Compound; Symmetry; System; Theory; Remark; Theoretical E_g [eV]; experiment
RbEuO2; R-3m; -; r2SCAN meta-GGA; -; 0.2; -
Sn3Pb3Se2Te4; Pm; -; HSEsol; -; 0.3; -
LaPd2SbAs; P4/nmm; -; HSE06 hybrid DFT; -; 0.0; -
WVS4; Cmm2; -; r2SCAN+rVV10; -; 0.0; -
BaPdRuSi2; I-4m2; -; rMS-RPBEl; -; 0.0; -
HfZrNi2Si2Ge2; Pm; 2 + 2 superlattice; HSE06 hybrid DFT; -; 0.0; -
GeInBiSe; P3m1; -; B3LYP; doubtful: the result may owe much to the strain of another method's geometry; 0.9; -
Cr4Mn6AlIn; P4/mmm; SL with (m, n) = (1, 1); HSE06 hybrid DFT; -; 0.0; -
Ti2PSe2; -; ultrathin sheet; PBEsol+DMFT; -; 0.0; -
BaSrZr2As4; P-3m1; SL with (m, n) = (2, 2); r2SCAN meta-GGA; -; 0.0; -
Hf4InGaC2; R-3m; SL with (m, n) = (1, 1); r2SCAN meta-GGA; -; 0.0; -
Ag2Sb2TeSe; Pmc2_1; SL with (m, n) = (1, 1); DFT-LDA; -; 0.0; -
SnSeS; P-3m1; SL with (m, n) = (4, 4); rVV10; -; 0.4; SnSeS (alloy, P-3m1): band gap 1.59 eV (nanostructure, diffuse reflectance)
Mo4C3; R-3m; -; HSE12; -; 0.0; -
MnVRh2; P4/mmm; SL with (m, n) = (1, 1); PBEsol+DMFT; not the ground state; 0.0; -
Zr4Pt4SiGe3; Pm; -; DFT (PBEsol); -; 0.0; -
CaMnO2; P4/mmm; SL with (m, n) = (1, 1); PBE0; not the ground state; 2.8; -
Sn2ZnCdTe4; P3m1; 2 + 2 superlattice; sX-LDA; -; 0.2; -
CaMgPN3; Cm; SL with (m, n) = (2, 2); DFT (PBEsol); -; 2.8; -
HfZrTi2Ge8; Pmm2; SL with (m, n) = (1, 1); DFT (PBEsol); -; 0.0; -
ordered Ir2Si0.5Ge0.5; Pmc2_1; SL with (m, n) = (1, 1); DFT-LDA; -; 0.0; -
ordered ZnSe0.5S0.5; P4/mmm; SL with (m, n) = (1, 1); r2SCAN+D3(BJ); -; 0.0; -
Cd3MgSe2S2; R3m; 2 + 2 superlattice; DFT (PBEsol); -; 0.9; -
Hf3Si; Pm-3n; -; HSE06 hybrid DFT; -; 0.0; -